When cubic ZrIr₂ (space group Fd3̄m, #227) is calculated with DFT (r2SCAN), the bulk modulus is 266 GPa. When tetragonal RaNd₂FeO₅ (space group I4/mcm, #140) is calculated with r2SCAN+U (remark: 4f moments left out), the largest atomic moment is 3.24 μB, the magnetisation is 0.00 T and the lead of parallel spins over the best other order is -8 meV per magnetic atom. When B2H5Cl (space group P21/m) is calculated with r2SCAN+D4, the volume is 11.6 Å³/atom. We ran DFT-PBE on orthorhombic ordered Cs₀.₇₅Li₀.₂₅Pb (space group Cmcm, #63) and found that its volume is 49.2 Å³/atom. We ran DFT (r2SCAN) on LuCoBeSi (space group Cmc21) and found that its formation energy is -0.47 eV/atom. We ran DFT (r2SCAN) on hexagonal AuTl (space group P6/mmm, #191) and found that its volume is 26.3 Å³/atom. When trigonal Y₄As₂Te₃ (space group P3̄m1, #164) is calculated with hybrid DFT (HSE06), the calculated band gap is 0.53 eV. We ran DFT (r2SCAN) on tetragonal TiNi₆Al (space group P4/mmm, #123) and found that its density is 7.94 g/cm³, its energy above competing phases is 9 meV/atom, its cohesive energy is 4.97 eV/atom and its states at Fermi level is 0.64 per eV per atom. We ran r2SCAN+rVV10 on Ruddlesden–Popper Cs₂PbI₄ and found that its density is 4.41 g/cm³, its energy above competing phases is 53 meV/atom and its cohesive energy is 2.81 eV/atom. We ran DFT-PBE on tetragonal SbAsO₃ (space group I4₁md, #109) and found that its calculated band gap is 3.40 eV. When orthorhombic IrO₂H (space group Pnnm, #58) is calculated with hybrid DFT (HSE06), the calculated band gap is 3.10 eV. We ran hybrid DFT (HSE06) on orthorhombic CsAuO₂ (space group Cmcm, #63) and found that its calculated band gap is 3.32 eV. When hexagonal U₃Co₁₃B₂ (space group P6/mmm, #191) is calculated with DFT (r2SCAN), the density is 11.15 g/cm³, the energy above competing phases is 19 meV/atom, the cohesive energy is 5.16 eV/atom and the states at Fermi level is 0.91 per eV per atom. We ran DFT (r2SCAN) on LaRhAsO (space group P4/nmm) and found that its formation energy is -2.18 eV/atom. When monoclinic Li₂ZnO₂ (space group Cc, #9) is calculated with DFT (r2SCAN), the calculated band gap is 3.19 eV. When cubic AgCrS₂ (silver chromium disulfide) (space group Fd3̄m, #227) is calculated with DFT (r2SCAN), the magnetic moment is 0.75 μB/atom. We ran DFT (r2SCAN) on tetragonal ThZrO₄ (space group P4/mmm, #123) and found that its volume is 12.8 Å³/atom. When tetragonal GdCrO₄ (gadolinium chromate(V)) (space group I4₁/amd, #141) is calculated with DFT-PBE, the volume is 13.9 Å³/atom. In the lab, GdCrO4 (I41/amd) shows a volume of 13.66 Å³/atom (diffraction). When orthorhombic YN (yttrium mononitride) (space group Cmcm, #63) is calculated with DFT-PBE, the volume is 16.7 Å³/atom. When YN (Fm-3m) is measured, the volume is 14.50 Å³/atom (diffraction). When ZrGe2O6 (space group C2/m) is calculated with hybrid DFT (HSE06), the calculated least direct gap is 5.63 eV and the density is 5.65 g/cm³. We ran DFT (r2SCAN) on monoclinic BaGeO₂ (space group C2/c, #15) and found that its formation energy is -2.17 eV/atom. When orthorhombic Fe₁₀Zn₃Al₃C₂ (space group Pmm2, #25) is calculated with DFT-PBE, the largest atomic moment is 2.33 μB, the magnetisation is 0.79 T, the size of the spin polarisation at Fermi level is 60 % and the lead of parallel spins over the best other order is 21 meV per magnetic atom. We ran HSEsol on trigonal RbPSe₃ (space group P3₁21, #152) and found that its formation energy is -0.61 eV/atom. When cubic TlZnF₃ (space group Pm3̄m, #221) is calculated with hybrid DFT (HSE06), the formation energy is -2.21 eV/atom. We ran r2SCAN with independent particles and HSE06's gap, at long wavelengths on cubic Cu₆TaVS₈ (space group F4̄3m, #216) (gap: HSE06, wavelength: 589, thickness: 500) and found that its long-wave refractive index by independent particles is 2.56 and its long-wave birefringence by independent particles is 0.000. When orthorhombic Mg₂HfO₄ (space group Imma, #74) is calculated with an optimally tuned hybrid with spin-orbit coupling, the calculated band gap is 7.34 eV. We ran r2SCAN0 on rhombohedral LiAsF₆ (lithium hexafluoroarsenate(V)) (space group R3̄, #148) and found that its calculated band gap is 10.21 eV. When GdRhSi (space group Pnma) is calculated with DFT (r2SCAN), the shear modulus is 57.5 GPa and the Young's modulus is 149 GPa. We ran DFT (r2SCAN) on cubic Hf₃InC (space group Pm3̄m, #221) and found that its volume is 18.2 Å³/atom. We ran r2SCAN+rVV10 on RbTlCl2 (space group Fm-3m) and found that its density is 5.30 g/cm³, its energy above competing phases is 5 meV/atom and its cohesive energy is 3.20 eV/atom. When cubic NbMnRu₂ (space group Fm3̄m, #225) is calculated with DFT-PBE, the density is 9.78 g/cm³, the energy above competing phases is -30 meV/atom, the cohesive energy is 6.25 eV/atom and the states at Fermi level is 0.76 per eV per atom. We ran DFT (r2SCAN) on monoclinic GdGaWO₆ (space group P2₁, #4) and found that its volume is 12.2 Å³/atom.